Computed values

HSE06 hybrid DFT gives TaPtAl (Cmcm) a volume of 15.5 Å³/atom.
optB88-vdW predicts that LuBiAlTe₃ (P3̄m1) has a volume of 34.4 Å³/atom.
r2SCAN+rVV10 predicts that monoclinic ZnAs₂ has a volume of 22.9 Å³/atom. In the lab, ZnAs2 (P21/c) shows a volume of 23.29 Å³/atom (diffraction).
HSE06 hybrid DFT gives Li₄Cu₂NbVS₈ (P4̄m2) a volume of 24.8 Å³/atom.
rev-vdW-DF2 gives PdO₂ (P3̄m1) a volume of 11.5 Å³/atom.
r2SCAN meta-GGA gives Mg₃₀CdZnO₃₂ (P4/mmm) a volume of 9.4 Å³/atom.
r2SCAN+U predicts that Nd₂Cu₂O₅ (Pbam) has a volume of 12.2 Å³/atom.
r2SCAN meta-GGA gives Ba₂La₂Sc₂HfRu₂As₂O₈ (I4/mmm) a volume of 15.6 Å³/atom.
r2SCAN+rVV10 gives Zn₇(CN₂)₆(OH)F (Cm) a volume of 12.7 Å³/atom.
r2SCAN meta-GGA predicts that Cu4MgNb2Te8 (P-4m2) has a volume of 30.6 Å³/atom.
r2SCAN+rVV10 gives NaCaCu₂Sb₂ (P4mm) a volume of 22.0 Å³/atom.
SCAN predicts that KBa₂VMo₂O₉ (P3̄m1) has a volume of 12.6 Å³/atom.
HSE06 hybrid DFT gives NaAgPa₂N₄ (P3̄m1) a volume of 16.2 Å³/atom.
r2SCAN0 predicts that Rb₃ReO₅ (P3₁21) has a volume of 19.1 Å³/atom.
HSE06 hybrid DFT predicts that Ba2GeO3(TeO3) (P212121) has a volume of 18.2 Å³/atom.
r2SCAN meta-GGA gives MoRhSi (Pnma) a volume of 13.9 Å³/atom.